DFT results

WPb2O5 (C2/m) by HSE06 hybrid DFT => calculated minimum direct band gap 4.41 eV, calculated electronic band gap Eg with SOC included 4.06 eV, density 7.70 g/cm^3, formation energy ΔEcp relative to the most competing phases -7 meV/atom; vs lab value: band gap = 3.9 eV (powder, UV/Vis reflectance absorption edge); WPb2O5 (C2/c): band gap = 3.4 eV (powder, UV/Vis reflectance edge)
Pb2ZnMnO6 (R3) by HSE06 hybrid DFT => calculated minimum direct band gap 0.24 eV, density 8.34 g/cm^3, formation energy ΔEcp relative to the most competing phases 161 meV/atom
RbZn4B3O9 (P2/c) by HSE06 hybrid DFT => calculated minimum direct band gap 4.79 eV, calculated electronic band gap Eg with SOC included 4.77 eV
ordered CuGaSe1.5S0.5 (C2) by HSE06 hybrid DFT => calculated minimum direct band gap 1.54 eV; vs lab value: CuGaSe1.5S0.5 (alloy, I-42d): band gap = 1.87 eV (experimental value quoted from Samanta)
Sr3Al2N4 (Pnna) by HSE06 hybrid DFT => calculated minimum direct band gap 3.12 eV, calculated electronic band gap Eg with SOC included 3.05 eV
InAlSb2 (I-42d) by r²SCAN+rVV10 => calculated minimum direct band gap 1.09 eV, calculated electronic band gap Eg with SOC included 0.89 eV
CsY3Cu2Te6 (C2/m) by HSE06 hybrid DFT => calculated minimum direct band gap 1.25 eV, calculated electronic band gap Eg with SOC included 0.80 eV
Cr2MgSe4 (Fd-3m) by HSE06 hybrid DFT => calculated minimum direct band gap 2.16 eV
Ga6Sr5O14 (P21/c) by HSE06 hybrid DFT => calculated minimum direct band gap 4.76 eV
CoAs2O6 (P-31m) by HSE06 hybrid DFT => calculated minimum direct band gap 4.29 eV, density 5.68 g/cm^3, formation energy ΔEcp relative to the most competing phases -47 meV/atom
K3I2Br (P-3m1) by HSE06 hybrid DFT => calculated minimum direct band gap 4.86 eV
PtGeS (Pca21) by HSE06 hybrid DFT => calculated minimum direct band gap 1.96 eV, calculated electronic band gap Eg with SOC included 1.40 eV
IrScO4 (P21/c) by r²SCANh => calculated minimum direct band gap 1.19 eV, density 7.51 g/cm^3, formation energy ΔEcp relative to the most competing phases 41 meV/atom
Sb3AsSe6 (R3) by r2SCAN meta-GGA => calculated minimum direct band gap 1.45 eV
BiAl2S4 (P4/nnc) by HSE06 hybrid DFT => calculated minimum direct band gap 3.46 eV, calculated electronic band gap Eg with SOC included 2.38 eV
SnS2 (Fd-3m) by HSE06 hybrid DFT => calculated minimum direct band gap 2.20 eV, calculated electronic band gap Eg with SOC included 2.07 eV; vs lab value: SnS2 (P-3m1): smallest direct gap = 2.88 eV (optical measurement), band gap = 2.1 eV (n-type)
ordered Mg0.75Zn0.25O (Pm-3m) by HSE06 hybrid DFT => calculated minimum direct band gap 5.29 eV, density 4.46 g/cm^3, formation energy ΔEcp relative to the most competing phases 30 meV/atom
MnCu2GeSe4 (Pmn21) by r2SCAN meta-GGA => calculated minimum direct band gap 0.56 eV; vs lab value: band gap = 1.48 eV
Pb2Rb2Te3 (C2/c) by HSE06 hybrid DFT => calculated minimum direct band gap 1.13 eV
RuCoSrO5 (C2/c) by HSE06 hybrid DFT => calculated minimum direct band gap 1.95 eV
YCuTe2 (P2/m) by HSE06 hybrid DFT => calculated minimum direct band gap 1.21 eV, calculated electronic band gap Eg with SOC included 0.52 eV; vs lab value: YCuTe2 (low-temperature trigonal, P-3m1): band gap = 0.6 eV (ceramic)
Li3PS4 (I-42m) by HSE06+D3 => calculated minimum direct band gap 4.11 eV, density 2.05 g/cm^3, formation energy ΔEcp relative to the most competing phases 9 meV/atom
Ti2Ca2O5Cl2 (I4/mmm) by HSE06 hybrid DFT => calculated minimum direct band gap 4.37 eV
ZrGe2O6 (C2/c) by r2SCAN meta-GGA => calculated minimum direct band gap 4.87 eV